Computed values

PBEsol gives Hf3NbC2N2 (space group P4/mmm) a volume per atom of 11.5 Å3/atom.

LDA predicts that tetragonal SnSrK2Te4 (space group I-42m) (-0.75% axial strain in the [100] direction) has a volume per atom of 33.1 Å3/atom.

PET-OMat-S (machine-learned potential) predicts that SrMn2Sn2 (space group I4/mmm) has a ΔE_f of -0.14 eV atom⁻¹.

HSE06 predicts that CaGa2S2Se2 (space group Cccm) (on the lattice of SrGa2S2Se2) has an average nearest-neighbor distance of 2.457 Å and a mean distance between the calcium site and the 8 closest atoms of 3.203 Å.

DD-RSH-CAM predicts that triclinic Ba2Se3 (space group P-1) has a calculated bandgap energy of 2.35 eV.

HSE12s gives Sc3In (space group P63/mmc) (on the lattice of Ti3In) a calculated bandgap energy of 0.00 eV.

PET-MAD-S 1.6 (machine-learned potential) predicts that triclinic Cd2Mg2SeS3 (space group P1) has a ΔE_f of -1.16 eV atom⁻¹.

r2SCAN predicts that inverse perovskite InSc3N (-2.4% axial strain in the [110] direction) has a volume per atom of 17.4 Å3/atom. Measurements on unstrained InSc3N (Pm-3m) find a volume of 17.60 Å³/atom (diffraction).